TlTaS₃ (Pna2₁); r²SCAN; volume: 29.2 Å³/atom [measured: TlTaS3 (Pnma): volume 22.97 Å³/atom (diffraction)]
Bi₂NiTiO₆ (Pc); r²SCAN; volume: 12.5 Å³/atom
ScCr₂Te₄ (C2/m); PBE; volume: 26.5 Å³/atom
BeAlB (P3̄m1); r²SCAN; volume: 10.2 Å³/atom